DFT results

LDA predicts that CoSbS3 [C2/m, #12] (remark: without LO-TO splitting) has a highest phonon wavenumber at q = 0 (without LO–TO splitting) of 375 cm-1.
PET-MAD-S 1.6 (machine-learned potential) gives Hg3PdGa2Al3 [P-62m, #189] (remark: without LO-TO splitting) a highest phonon wavenumber at q = 0 (without LO–TO splitting) of 255 cm-1.
SevenNet-l3i5 (machine-learned potential) gives Ba3SrMg4 [P4/mmm, #123] (remark: without LO-TO splitting) a highest phonon wavenumber at q = 0 (without LO–TO splitting) of 140 cm-1.
HSEsol predicts that Co2NiGe [P4/mmm, #123] (remark: doubtful; without LO-TO splitting) has a highest phonon wavenumber at q = 0 (without LO–TO splitting) of 278 cm-1.
PBEsol gives BaSr2CaMg4Co4Cd8 [I4/mmm] (remark: without LO-TO splitting) a highest phonon wavenumber at q = 0 (without LO–TO splitting) of 381 cm-1.
MACE-MPA-0 (machine-learned potential) gives RhPt3Pd2 [P4/mmm, #123] (remark: without LO-TO splitting) a highest phonon wavenumber at q = 0 (without LO–TO splitting) of 193 cm-1.
HSE06 gives Pt2CuAl [Cmmm, #65] (remark: without LO-TO splitting) a highest phonon wavenumber at q = 0 (without LO–TO splitting) of 264 cm-1.
PBEsol gives AgZnIn2 [R-3m] (remark: without LO-TO splitting) a highest phonon wavenumber at q = 0 (without LO–TO splitting) of 176 cm-1.
HSE06 gives Au2NiSn [P4/nmm, #129] (remark: doubtful: it relaxed to a cell whose proportions differ from the given one's by over 8%; without LO-TO splitting) a highest phonon wavenumber at q = 0 (without LO–TO splitting) of 189 cm-1.
Experimentally, unstrained AlAs (zinc blende, F-43m) has a highest zone-centre phonon of 363 cm⁻¹ (Raman). PBEsol gives wurtzite aluminium arsenide [P63mc, #186] (+2% uniaxial strain along [0001]) (remark: without LO-TO splitting) a highest phonon wavenumber at q = 0 (without LO–TO splitting) of 349 cm-1.
PET-OMAD-S+D3(BJ) (machine-learned potential) predicts that HfPtSSe3 [Cm, #8] (remark: without LO-TO splitting) has a highest phonon wavenumber at q = 0 (without LO–TO splitting) of 341 cm-1.
rVV10 gives Sb4Te2S [R-3m, #166] (remark: without LO-TO splitting) a highest phonon wavenumber at q = 0 (without LO–TO splitting) of 186 cm-1.